DFT results

TaWMo₂S₈ (P3m1, trigonal), ε_biax = +0.5% in the (0001) plane by HISS → DOS within ~0.4 eV of EF 0.148 states/eV per atom
AlInGa4P4Sb2 (C2) by PET-OMat-S (machine-learned potential) → longitudinal acoustic velocity (polycrystalline average) 4.865 km/s, polycrystalline shear wave velocity 2.762 km/s, elastic Debye temperature θD 314.4 K
Na₃AuC₄N₄ (R3c, rhombohedral) by HSE06 hybrid DFT → E_form -0.07 eV per atom
ZrVAs (I4/mmm, tetragonal) by SevenNet-l3i5 (machine-learned potential) → B0 161 GPa
BaFe2PAs (I4mm) by r2SCAN meta-GGA → E_form -0.59 eV per atom
Cs₂AlH₅ (P4/mmm, tetragonal) by HSE06 hybrid DFT → calculated minimum direct band gap 3.678 eV
KMgSbCl₆ (P312, trigonal) by PET-MAD-S 1.6 (machine-learned potential) → C44 8.16 GPa, Hill-averaged Poisson ratio 0.331, longitudinal acoustic velocity (polycrystalline average) 3.240 km/s, polycrystalline shear wave velocity 1.630 km/s, elastic Debye temperature θD 175.7 K
niobium trialuminide (R-3m, rhombohedral) by DFT (PBEsol) → volume per atom 15.6 Å³ per atom
CuIn3As2S2 (P-4m2) by HSE06 hybrid DFT → B0 62 GPa
HfSe2 (R-3m) by rev-vdW-DF2 → calculated minimum direct band gap 1.466 eV [measured: HfSe2 (1T, P-3m1): smallest direct gap = 2.02 eV (reflectivity)]
BaSr4Ca (P4/mmm) by HSEsol → lowest q = 0 optical phonon frequency ν_opt (minus sign if imaginary) 46.94 cm⁻¹
K₂CuIrH₆ (P-3m1, trigonal), +1% biaxial (0001) strain at constant perpendicular cell length by r2SCAN meta-GGA (remark: without LO-TO splitting) → highest phonon wavenumber at q = 0 (without LO–TO splitting) 1967 cm⁻¹
Heusler LuPd₂Sn, +0.75% shear, axes [001] and [110] by MACE-MPA-0 (machine-learned potential) → lowest q = 0 optical phonon frequency ν_opt (minus sign if imaginary) 73.25 cm⁻¹
InFeF₆ (P-1, triclinic), -0.5% [11-20] uniaxial strain by PBEsol0 → volume per atom 14.1 Å³ per atom
half-Heusler ScPdSb (F-43m, cubic), +1.5% biaxial (001) strain at constant perpendicular cell length by DFT-LDA → strain energy 7.303 meV atom⁻¹, half-trace of the in-plane stress tensor (compression negative) 3.736 GPa
zinc blende cadmium selenide, +3% biaxial (111) strain at constant perpendicular cell length by r2SCAN meta-GGA → ⟨dNN⟩ 2.696 Å, minimum first-shell distance around Cd 2.696 Å, maximum first-shell bond length around cadmium 2.717 Å
RuPtO₄ (Cmmm, orthorhombic), ε_biax = -1.2% in the (001) plane by HISS → strain energy 4.865 meV atom⁻¹, half-trace of the in-plane stress tensor (compression negative) -6.377 GPa
WMo₂Ru₅ (Fmm2, orthorhombic) by r2SCAN meta-GGA → ρ(300 K) 26.9 μΩ·cm
RbMg₄Sb₃ (R-3m, rhombohedral) by DFT (PBEsol) → hole eff. mass (directional harmonic avg.) 0.253 m_0, G_VRH 18.68 GPa, isotropic Young's modulus in the Voigt–Reuss–Hill (VRH) scheme 46.28 GPa, C11 63.59 GPa, C12 24.46 GPa
Mg₂Hg₅S₇ (R3m, rhombohedral) by r2SCAN meta-GGA → volume per atom 25.0 Å³ per atom
Pb₃S₂Cl₂ (C2/m, monoclinic) by r2SCAN meta-GGA → E_form -0.97 eV per atom
Li₂GeTe₃ (Imm2, orthorhombic) by PET-OMAD-S (machine-learned potential) → E_form -0.46 eV per atom
TiPt₂Se₄Te₂ (P-3m1, trigonal), +1% [11-20] uniaxial strain by DFT-LDA → calculated band-gap energy 0.00 eV
ScBi₂S₄Br (C2/m, monoclinic) by HSE06 hybrid DFT → a-axis lattice constant 12.69 Å, b lattice parameter 3.830 Å, unit-cell edge length c 9.662 Å, ρ 5.418 g/cm^3, ⟨dNN⟩ 2.683 Å, conventional unit-cell parameter β 118.9 °